At the DFT (r2SCAN) level, the La-Zr-Zn compound La₂Zr₃Zn₂ in R3m, No. 160 shows a N(E) within ~0.2 eV of E_F of 0.727 states/eV per atom.

At the DFT (PBEsol) level, CaAsO₂Cl in P2₁/m, No. 11 (remark: without LO-TO splitting) shows a top zone-centre optical mode of 692 1/cm.

At the DFT (PBEsol) level, La₂Sc₃P₄As in Imm2, No. 44 shows an atomic volume of 22.0 Å³ per atom.

At the DFT (PBEsol) level, Cr3Si-type Ti₃Hg shows a N(E) within ~0.2 eV of E_F of 0.889 states/eV per atom.

At the DFT (r2SCAN) level, Mg2Pd2Al in Immm (+0.5% uniaxial strain along [001]) (remark: without LO-TO splitting) shows a top zone-centre optical mode of 372 1/cm.

According to DFT (r2SCAN), the Pd-Li compound Pd₅Li in Cmmm, No. 65 has a formation energy from the elements of -0.17 eV atom⁻¹.

Experiment gives unstrained SiO2 (rutile (stishovite), P42/mnm) a highest zone-centre phonon of 967 cm⁻¹ (Raman scattering). According to hybrid DFT (HSE06), silicon dioxide (SiO₂) in P6₃22, No. 182 (+0.8% uniaxial strain parallel to [0001]) (remark: without LO-TO splitting) has a top zone-centre optical mode of 1252 1/cm.

Experiment gives unstrained Ta (Im-3m) a volume of 18.01 Å³/atom (diffraction). According to r2SCAN+SOC, bcc tantalum metal (ε_biax = -1.5% in the (111) plane) has an atomic volume of 17.8 Å³ per atom.

According to hybrid DFT (HSE06), alpha-VIr in Cmmm, No. 65 has a lowest zone-center optical phonon frequency (negative if imaginary) of 130.4 1/cm.

At the DFT (PBEsol) level, SrCuGe in P63/mmc (+0.8% biaxial strain in the (11-20) plane) shows an atomic volume of 23.0 Å³ per atom.

According to DFT (r2SCAN), the Ba-Ni compound Ba₂Ni₃ in P3̄m1, No. 164 (remark: doubtful) has a N(E) within ~0.2 eV of E_F of 0.900 states/eV per atom.

According to DFT (r2SCAN), Rb₃TaSeTe₃ in R3m, No. 160 has a CBM effective mass of 1.00 m_e.